Sr2MnZn2As2O2 (I4/mmm): calculated and measured properties

Debye temperature: calculated: r²SCAN 348 K | expt.: 252 K (polycrystal, calorimetric, T^3 term of heat capacity)